First-principles data

intermetallic FeCo₃Ni₃ in No. 160; GGA-PBEsol (remark: without LO-TO splitting); top zone-centre optical mode 295 1/cm
SrZrO3 in C2/c, (001) surface, 11.1 Å film; HLE16; ionization potential 6.36 eV
rhodium tantalum oxide (RhTaO₄) in No. 13, (001)-oriented surface, 5.1 Å thick layer; GGA-PBEsol; ionization potential 5.62 eV
Ti2Au in I4/mmm; PBEsol+DMFT; largest screened d-shell local moment in the paramagnetic phase 0.089 Bohr magnetons; largest unscreened (instantaneous) d-shell local moment 1.663 Bohr magnetons; quasi-particle mass in units of the bare band mass 1.168
rubidium iridium oxide (Rb₃IrO₄) in No. 139, Pt_Ir defect, on 1 of 4 sublattice sites; r²SCAN; lattice parameter a 6.551 Å; c-axis lattice parameter 7.394 Å; average nearest-neighbor distance at the 4-coordinate dopant site 1.883 Å; volume change per atom 0.063 %
Au₂SiSb₅Se₆ in No. 8, distant dopant pair; HSE (remark: doubtful: it includes the strain energy of another functional's geometry); defect–defect interaction energy (negative if attractive) 0.224 eV
intermetallic MgZrNi₂(010) surface in No. 38, 8.4 Å thick layer; HSE (remark: doubtful: it includes the strain energy of another functional's geometry); surface energy γ 1.67 J m⁻²
neodymium scandium oxide (NdSc₃O₈) in No. 8; HSE; theoretical band-gap energy 4.87 eV
Bi₂O₂Se (bismuth oxyselenide) in No. 15; GGA-PBEsol; formation energy from the elements -0.91 eV/atom; vs experimental value: Bi2O2Se (I4/mmm): formation enthalpy -438 kJ/mol (give or take 0.035, at 298 K, from decomposition pressures)
ordered GaSe₀.₅S₀.₅ in No. 160, ultrathin sheet, 1 ML; PBEsol+D3(BJ)+SOC (remark: doubtful); ionization potential 5.88 eV
yttrium indium gallium nitride (YInGaN₃) in No. 4, (100)-oriented surface, 10.6 Å thick layer; HSE; ionization potential 6.32 eV
RhAg8 in I4/mmm; vdW-DF-C09; N(E) within ~0.2 eV of E_F 0.402 states/eV per atom